Computed values

GGA-PBEsol run on NdMn2Si2 (I4/mmm), +2% uniaxial strain along [001], other dimensions held finished: electronic DOS in a window of about ±0.2 eV centered on the Fermi energy = 1.524 states/eV per atom, spin polarization near the Fermi level = 53.20 %, largest local magnetic moment (spin contribution) = 2.873 μ_B, strain energy = 3.028 meV/atom, σ (uniaxial, tension positive) = 3.341 GPa [experiment: unstrained NdMn2Si2 (I4/mmm): ordered moment = 2.83 μB (for Nd, 1.6 K, neutron diffraction)]
GGA-PBE run on Ni3AgAl4 (Cmmm) finished: electronic DOS in a window of about ±0.2 eV centered on the Fermi energy = 0.325 states/eV per atom
PW91 run on NaMoSO (R3m) finished: electronic DOS in a window of about ±0.2 eV centered on the Fermi energy = 0.420 states/eV per atom, mean Fermi velocity ⟨vF⟩ = 4.438 10⁵ m/s
GGA-PBEsol run on HfCoGa (P-62m), -4.5% biaxial (10-10) strain at constant perpendicular cell length finished: electronic DOS in a window of about ±0.2 eV centered on the Fermi energy = 0.640 states/eV per atom, strain energy = 82.50 meV/atom, mean in-plane normal stress in the tension-positive convention = -22.10 GPa
WC run on NbN (Fm-3m) finished: electronic DOS in a window of about ±0.2 eV centered on the Fermi energy = 0.477 states/eV per atom, mean Fermi velocity ⟨vF⟩ = 8.562 10⁵ m/s
SCAN run on TiTa (R-3m) finished: electronic DOS in a window of about ±0.2 eV centered on the Fermi energy = 1.412 states/eV per atom, mean Fermi velocity ⟨vF⟩ = 4.364 10⁵ m/s
PW91 run on CoO (P4_2/mmc) finished: electronic DOS in a window of about ±0.2 eV centered on the Fermi energy = 1.183 states/eV per atom, mean Fermi velocity ⟨vF⟩ = 1.509 10⁵ m/s, spin polarization near the Fermi level = -65.39 %, largest local magnetic moment (spin contribution) = 0.377 μ_B [experiment: CoO (NaCl type): ordered moment = 3.8 μB (for Co, low temperature, type 2 structure, moment 11.5 deg from [001], neutron diffraction)]
r²SCAN run on Sc2Pd3Al3 (P-4m2), +0.75% equibiaxial strain in (001) finished: electronic DOS in a window of about ±0.2 eV centered on the Fermi energy = 0.707 states/eV per atom, strain energy = 1.007 meV/atom, mean in-plane normal stress in the tension-positive convention = 1.098 GPa
MS2 run on Ta2PSbS2 (Cm), [010], [100] shear strain component = +0.75% finished: electronic DOS in a window of about ±0.2 eV centered on the Fermi energy = 0.331 states/eV per atom
GGA-PBEsol run on TaC (F-43m), [001], [110] shear strain component = +6.75% finished: electronic DOS in a window of about ±0.2 eV centered on the Fermi energy = 0.373 states/eV per atom, mean Fermi velocity ⟨vF⟩ = 6.743 10⁵ m/s, strain energy = 17.40 meV/atom, shear stress = 5.902 GPa
GFN1-xTB (tight binding) run on PbSi3C2Ge2 (Cmm2) finished: electronic DOS in a window of about ±0.2 eV centered on the Fermi energy = 0.257 states/eV per atom
LAK run on PdSn (P6_3/mmc) finished: electronic DOS in a window of about ±0.2 eV centered on the Fermi energy = 0.520 states/eV per atom, mean Fermi velocity ⟨vF⟩ = 7.447 10⁵ m/s
GGA-PBEsol run on Cu2CoPtAl4 (Cmmm), -1% biaxial strain in the (100) plane finished: electronic DOS in a window of about ±0.2 eV centered on the Fermi energy = 0.386 states/eV per atom, spin polarization near the Fermi level = -17.07 %, largest local magnetic moment (spin contribution) = 0.455 μ_B, strain energy = 0.964 meV/atom, mean in-plane normal stress in the tension-positive convention = -0.912 GPa
r2SCAN+rVV10 run on MoSn2Se6 (C2/m) finished: electronic DOS in a window of about ±0.2 eV centered on the Fermi energy = 0.282 states/eV per atom, spin polarization near the Fermi level = 31.30 %, largest local magnetic moment (spin contribution) = 1.384 μ_B
GGA-PBE run on TiGe (P6_3/mmc), at the lattice parameters of SnGe (remark: doubtful) finished: electronic DOS in a window of about ±0.2 eV centered on the Fermi energy = 0.592 states/eV per atom, mean Fermi velocity ⟨vF⟩ = 2.453 10⁵ m/s
r²SCAN run on bcc Na finished: electronic DOS in a window of about ±0.2 eV centered on the Fermi energy = 0.444 states/eV per atom, mean Fermi velocity ⟨vF⟩ = 11.15 10⁵ m/s
PW91 run on SnTiC2 (R-3m) finished: electronic DOS in a window of about ±0.2 eV centered on the Fermi energy = 0.207 states/eV per atom, mean Fermi velocity ⟨vF⟩ = 5.008 10⁵ m/s
GGA-PBEsol run on LaCo2Ge2 (I4/mmm) finished: electronic DOS in a window of about ±0.2 eV centered on the Fermi energy = 0.825 states/eV per atom
rev-vdW-DF2 run on BaPt3O6 (Cmmm) finished: electronic DOS in a window of about ±0.2 eV centered on the Fermi energy = 0.304 states/eV per atom
GGA-PBEsol run on AlNbRu6 (P4/mmm), +3.6% biaxial (001) strain at constant perpendicular cell length finished: electronic DOS in a window of about ±0.2 eV centered on the Fermi energy = 1.459 states/eV per atom, strain energy = 61.48 meV/atom, mean in-plane normal stress in the tension-positive convention = 18.00 GPa
r²SCAN run on ordered Al0.5Ga0.5 (P4/mmm) finished: electronic DOS in a window of about ±0.2 eV centered on the Fermi energy = 0.347 states/eV per atom, mean Fermi velocity ⟨vF⟩ = 15.87 10⁵ m/s
GGA-PBEsol run on L21 MnNi2In finished: electronic DOS in a window of about ±0.2 eV centered on the Fermi energy = 0.699 states/eV per atom, mean Fermi velocity ⟨vF⟩ = 4.593 10⁵ m/s, spin polarization near the Fermi level = -34.12 %, largest local magnetic moment (spin contribution) = 3.561 μ_B [experiment: ordered moment = 3.7 μB (for Mn, 15 K, XMCD)]
r²SCAN run on TaWMoP3 (R3) finished: electronic DOS in a window of about ±0.2 eV centered on the Fermi energy = 0.487 states/eV per atom
DFT-LDA run on β-In2Se3 (R-3m) (remark: doubtful) finished: electronic DOS in a window of about ±0.2 eV centered on the Fermi energy = 0.127 states/eV per atom